hybrid DFT (HSE06) predicts that YLaP2O8 [I-4m2] has a computed energy gap of 7.6 eV. hybrid DFT (HSE06) gives a sheet of Bi2Sb4Te6Se3 a computed energy gap of 1.0 eV. hybrid DFT (HSE06) predicts that KCsH2F4 [I422] has a computed energy gap of 8.6 eV. HSEsol gives SnSSe [P3m1] a computed energy gap of 1.2 eV. In experiments on SnSSe (alloy, P-3m1), the band gap is 1.59 eV (nanostructure, diffuse reflectance). PBE0@PBE predicts that a sheet of AlCl3 [C2/m] (2 layers) has a computed energy gap of 7.6 eV. DFT-PBE predicts that epsilon-GaTe has a computed energy gap of 0.3 eV. In the lab, GaTe (monoclinic, C2/m) shows a band gap of 1.7 eV. DFT (r2SCAN) predicts that the (110) surface of TiNbCu2 [P4mm] (4.4 Å film) has a computed energy gap of 0.0 eV. DFT (LDA) gives VB2 [Cmmm] a computed energy gap of 0.0 eV. Experiment gives VB2 (P6/mmm) a band gap of 0 eV (a metal, no gap). HSE06@PBE gives GaCl2 [Pnna] a computed energy gap of 4.6 eV. DFT-PBEsol predicts that the (100) surface of HfTiO4 [I-4m2] (5.8 Å film) (remark: doubtful: the cells may differ in a second way, such as a distortion that only some of them made, so their differences needn't come from the stated change) has a computed energy gap of 2.5 eV. Experimentally, HfTiO4 (orthorhombic, Pbcn) has an optical gap of 3.42 eV (film, annealed, indirect allowed transition, XPS Hf:Ti 0.38:0.62, optical absorption). rev-vdW-DF2 gives the (100) surface of Mn2CuSn [Ama2] (8.6 Å film) a computed energy gap of 0.0 eV. DFT (LDA) predicts that 2H epsilon-GaSe has a computed energy gap of 0.6 eV. As measured, GaSe (P-6m2) has a band gap of 2.0 eV (300 K). rSCAN predicts that CsPbI2Cl [P4/mmm] has a computed energy gap of 1.7 eV. GLLB-SC predicts that a sheet of rhombohedral WS2 (2 layers) has a computed energy gap of 2.1 eV. Measurements on WS2 (R3m) find an optical gap of 2.0 eV (nanostructure, 1 layer, 295 K, photoluminescence). HSE06@PBE predicts that a (100)-oriented wurtzite-derived MgGeN2 surface (11.0 Å film) has a computed energy gap of 2.6 eV. As measured, MgGeN2 (Pna21) has a band gap of 4.28 eV (film, optical transmittance). HSE06@PBE gives a (001)-oriented GeSiO4 surface [P2_1/c] (4.7 Å film) a computed energy gap of 3.2 eV.